Simulation summary

orthorhombic EuRhAu2Si2 [Cmmm] was studied in PBE+U, where its net magnetic moment μ equals 1.19 μB per atom.
Within DFT-r2SCAN, Ca3PtCrO6 [C2/c] is found to have a net magnetic moment μ of 0.36 μB per atom.
A sheet of FeBrCl (on the lattice of CuBrCl) was studied in DFT-PBEsol, where its net magnetic moment μ equals 1.33 μB per atom.
Within DFT-PBE, tetragonal TbRhSi3 [I4mm] (biaxial ε∥ = +1.5%, (001) plane) is found to have a net magnetic moment μ of 1.16 μB per atom.
Within LDA+U, rhombohedral Mn2ZrSnO6 [R3] is found to have a net magnetic moment μ of 0.00 μB per atom.
Within SCAN, hexagonal Co4InBi [P-6m2] (P = 12 GPa) (remark: doubtful: the cells may be in different spin or electronic states, so their differences needn't come from the stated change) is found to have a net magnetic moment μ of 0.70 μB per atom.
Within DFT-PBE, cubic CoNi3Cu8 [Pm-3m] (under biaxial strain of -3.6% in the (110) plane, other dimensions fixed) is found to have a net magnetic moment μ of 0.12 μB per atom.
Within DFT (LDA), ilmenite-type MnGeO3 (under uniaxial strain of -3.6% in the [0001] direction, other dimensions fixed) is found to have a net magnetic moment μ of 0.00 μB per atom.
Within DFT-PBEsol, Fe3CoB2 [Fmm2] is found to have a net magnetic moment μ of 0.93 μB per atom.
Within DFT-PBE, rhombohedral Li4Fe3CoO8 [R-3m] (uniaxial strain ε = +1% along [0001]) is found to have a net magnetic moment μ of 0.84 μB per atom.
Within rSCAN, β-CrPO4 [Cmcm] (biaxial ε∥ = +1.5%, (001) plane) (remark: not the ground state) is found to have a net magnetic moment μ of 0.50 μB per atom.
Within DFT-HSE06, tetragonal Ba2FeMoSe6 [I4/m] (remark: doubtful) is found to have a net magnetic moment μ of 0.20 μB per atom.
Within AM05, calcite-type VBO3 [R-3c] (magnetic ordering: ferromagnetic) is found to have a net magnetic moment μ of 0.40 μB per atom. Measurements on VBO3 (R-3c) find a net moment of 0.362 μB/atom (from static magnetisation).
Within LDA+U, a sheet of NiClI (+1.2% biaxial strain in its plane) (remark: doubtful) is found to have a net magnetic moment μ of 0.67 μB per atom.
Within DFT-PBEsol, orthorhombic NbRuCoNi [Pmmm] is found to have a net magnetic moment μ of 0.21 μB per atom.
monoclinic PbNi3Hf4O12 [Pm] was studied in PBE+U, where its net magnetic moment μ equals 0.10 μB per atom.